Simulation summary

Compound	Symmetry	observed	Method	Volume [Å3/atom]
Pb₃ZrHfSnO₉	Cm	-	DFT (PBEsol)	14
Cs₂Y₂Hg₂SeS₅	Amm2	-	MACE-MPA-0 (machine-learned potential)	31
zinc blende MgO	-	MgO (Fm-3m): volume = 9.44 Å³/atom (diffraction)	rigid-ion Morse (force field)	12
LaScO₃	P2₁/m	LaScO3 (Pnma): volume = 13.31 Å³/atom (diffraction)	DFT (PBE)	16
Pt₆GeSi₂	P6̄	-	optB88-vdW	15
MgCd₂ZnTe₂Se₂	P1	-	DFT (PBEsol)	29
antifluorite Na2Se	Fm-3m	volume = 26.31 Å³/atom (diffraction)	MACE-MPA-0+D3(BJ) (machine-learned potential)	25
Ti₂TaVO₈	P1	-	DFT (PBE)	11
Au₂Ag₇In₃	Amm2	-	DFT (PBE)	20
2H-PbI₂	-	volume = 41.79 Å³/atom (diffraction)	PBEsol+D3(BJ)	38
SnGe₂SiO₈	Pmmn	-	DFT (r2SCAN)	10
CdZnSnO4	Pmma	-	DFT (PBEsol)	13
Mg₃ZnSn₂Ge₂N₈	P1	-	DFT (PBE)	13
Ba₂SrZr₂Nb₂O₁₂	R3̄m	-	SevenNet-l3i5 (machine-learned potential)	15
Sb₂SeTe₂	R3m	Sb2SeTe2 (R-3m): volume = 30.32 Å³/atom (302 K, diffraction)	PET-MAD-S 1.6+D3(BJ) (machine-learned potential)	31
Ga3Al2NP4	R3m	-	PET-OMat-S (machine-learned potential)	19